Q: What does PBE+D3(BJ) give for Nb-site vanadium in Mo1 Nb1 Se2 Te2 (P-6m2) (x_V = 25%) (remark: doubtful)?
A: The mean density of states in a window of roughly ±0.4 eV centred on EF is 0.459 states/eV per atom and the degree of spin polarisation around EF is -13.01 %.

Q: What does rev-vdW-DF2 give for Re substituting for Mo (site 2 of 2) in Mo3SnS8 (P-6m2) (8.33% Re) (remark: doubtful: the average over energy may be far from the value at the Fermi level itself, and can even change the other way)?
A: The mean density of states in a window of roughly ±0.4 eV centred on EF is 0.216 states/eV per atom.

Q: What does PBEsol give for N substituting for C in HfTaC2 (R-3m) (12.5% N)?
A: The mean density of states in a window of roughly ±0.4 eV centred on EF is 0.266 states/eV per atom.

Task: estimate the LDA result for Co-site Al in Co2 Ni1 Si6 (P-3m1) (x_Al = 25%).
Answer: mean density of states in a window of roughly ±0.4 eV centred on EF 0.250 states/eV per atom

Q: What does PBE give for Sn-site P in Ge3 Sn1 (P3m1) (x_P = 11.1%)?
A: The mean density of states in a window of roughly ±0.4 eV centred on EF is 0.163 states/eV per atom.

Task: estimate the PBE result for Pd-site Cu (site 3 of 3) in palladium monoselenide (PdSe) (P4_2/m) (on 1 of 16 sublattice sites).
Answer: mean density of states in a window of roughly ±0.4 eV centred on EF 0.278 states/eV per atom

Task: estimate the LDA result for Co1 Ti1 (R-3m).
Answer: mean density of states in a window of roughly ±0.4 eV centred on EF 1.145 states/eV per atom

Q: What does PBEsol give for O4 Ru1 Ti1 (P-42_1m)?
A: The mean density of states in a window of roughly ±0.4 eV centred on EF is 0.492 states/eV per atom.

Q: What does r2SCAN give for Pt3 V1 (Pm-3m)?
A: The mean density of states in a window of roughly ±0.4 eV centred on EF is 0.880 states/eV per atom, the degree of spin polarisation around EF is 58.32 % and the maximum local spin moment is 1.714 Bohr magnetons.
As measured, Pt3 V1 (phase not stated) has an ordered moment of 1 μB (for V, 1.7 K, atomically ordered).

Task: estimate the PBEsol result for Fe-site Mn in B2 Fe1 Ni1 (Pmn2_1) (x_Mn = 12.5%).
Answer: mean density of states in a window of roughly ±0.4 eV centred on EF 0.543 states/eV per atom, degree of spin polarisation around EF -24.27 %, cell spin magnetic moment 3.664 Bohr magnetons and maximum local spin moment 1.080 Bohr magnetons

Task: estimate the PBEsol result for La2H5 (I41/amd).
Answer: mean density of states in a window of roughly ±0.4 eV centred on EF 0.182 states/eV per atom

Task: estimate the r2SCAN result for Sb-site Se in Hf1 Sb2 Sr1 (R-3m) (on 1 of 14 sublattice sites).
Answer: mean density of states in a window of roughly ±0.4 eV centred on EF 0.225 states/eV per atom

Task: estimate the PBEsol result for W-site Ta (site 3 of 3) in Mo2 N5 W3 (Cm) (x_Ta = 16.7%) (remark: doubtful: the cells may differ in a second way, such as a distortion that only some of them made, so their differences needn't come from the stated change).
Answer: mean density of states in a window of roughly ±0.4 eV centred on EF 0.489 states/eV per atom

Q: What does PBE+D3 give for C5 Ge18 Sn1 (P31m)?
A: The mean density of states in a window of roughly ±0.4 eV centred on EF is 0.143 states/eV per atom.

Q: What does PBEsol give for Ge1 Pd1 Pt1 Si1 (Pmn2_1)?
A: The mean density of states in a window of roughly ±0.4 eV centred on EF is 0.277 states/eV per atom.

Task: estimate the r2SCAN result for Pb-site Ga in Pb1 Si5 (P3m1) (on 1 of 4 sublattice sites).
Answer: mean density of states in a window of roughly ±0.4 eV centred on EF 0.088 states/eV per atom

Task: estimate the PBE+D3(BJ) result for As substituting for S (next to 3 Ta) in TaWS4 (P-6m2) (1 in 16).
Answer: mean density of states in a window of roughly ±0.4 eV centred on EF 0.366 states/eV per atom

Task: estimate the SCAN result for Ti substituting for Mg in C15 MgZn2 (Fd-3m) (1 in 8).
Answer: mean density of states in a window of roughly ±0.4 eV centred on EF 0.313 states/eV per atom

Q: What does WC give for O8 Ta3 V1 (Cmmm)?
A: The mean density of states in a window of roughly ±0.4 eV centred on EF is 0.392 states/eV per atom, the degree of spin polarisation around EF is 23.93 % and the maximum local spin moment is 2.236 Bohr magnetons.

Q: What does PBE give for neutral Li at an interstitial site in C3 Ge2 Si3 Sn2 (P3m1) (30 atoms per supercell)?
A: The mean density of states in a window of roughly ±0.4 eV centred on EF is 0.132 states/eV per atom.

Task: estimate the LDA (VWN) result for cobalt disilicide (CoSi2) (R-3m) (-1% biaxial strain in the (111) plane).
Answer: mean density of states in a window of roughly ±0.4 eV centred on EF 0.364 states/eV per atom

Q: What does rSCAN give for Fe3 Ge2 Mo1 W2 (Pmmm)?
A: The mean density of states in a window of roughly ±0.4 eV centred on EF is 0.572 states/eV per atom, the degree of spin polarisation around EF is -9.77 % and the maximum local spin moment is 2.692 Bohr magnetons.

Task: estimate the PBE result for a neutral Pb-site vacancy in Ca1 Ni4 Pb1 Si2 (P-6m2) (32 atoms per supercell).
Answer: mean density of states in a window of roughly ±0.4 eV centred on EF 0.597 states/eV per atom

Task: estimate the PW91 result for Heusler TiCo2Sn.
Answer: mean density of states in a window of roughly ±0.4 eV centred on EF 0.469 states/eV per atom and maximum local spin moment 1.017 Bohr magnetons
In the lab, it shows an ordered moment of 1.03 μB (for Co, Moment per Co).